Simulation summary

## orthorhombic ordered In₀.₅Al₀.₅As₀.₅Sb₀.₅ (No. 25), -1.2% uniaxial strain along [010]
HISS+SOC results
theoretical band gap Eg: 1.13 eV

## rhombohedral Y₄CuZn₂Al (No. 166)
r2SCAN+D3(BJ) results
theoretical band gap Eg: 0.00 eV

## orthorhombic TiTaCo₂Si₂ (No. 38)
r2SCAN+rVV10 results
theoretical band gap Eg: 0.00 eV

## HfZr2RuN4 (P-6m2), on the lattice of HfZr2TiN4
DFT (PBEsol) results
theoretical band gap Eg: 0.00 eV

## MgCd2SSe2 (Immm)
hybrid DFT (HSE06) results
theoretical band gap Eg: 1.09 eV

## tetragonal CaPd₂Sn (No. 123)
DFT (PBEsol) results
theoretical band gap Eg: 0.00 eV

## cubic Ta₃Sn (No. 223), -0.5% uniaxial strain along [111]
DFT (r2SCAN) results
theoretical band gap Eg: 0.00 eV
experiment: unstrained Ta3Sn (A15, Pm-3n): band gap 0 eV (a metal, no gap)

## monoclinic ordered Ga₀.₅Al₁.₅NP (No. 6)
hybrid DFT (HSE06) results
theoretical band gap Eg: 1.51 eV

## α-cristobalite GaPO₄
AM05 results
theoretical band gap Eg: 4.72 eV
experiment: GaPO4 (P3121): band gap 7.1 eV

## rhombohedral SrCP₂ (No. 166)
HSE06@PBE results
theoretical band gap Eg: 1.62 eV

## hexagonal LaRhGe (No. 187)
DFT (PBEsol) results
theoretical band gap Eg: 0.00 eV

## orthorhombic TiMo₂RuN₂ (No. 44)
hybrid DFT (HSE06) results
theoretical band gap Eg: 0.00 eV

## V2Ag3Zn (P4/mmm), on the lattice of V2Pt3Zn
DFT (r2SCAN) results
theoretical band gap Eg: 0.00 eV

## LiZrIrPb (F-43m), on the lattice of LiZrIrSn
hybrid DFT (HSE06) results
theoretical band gap Eg: 2.15 eV

## tetragonal K₂MnCl₅Br (No. 107)
DFT (r2SCAN) results
theoretical band gap Eg: 0.91 eV

## Ca2LaN2 (C2/m)
HSE12s results
theoretical band gap Eg: 0.00 eV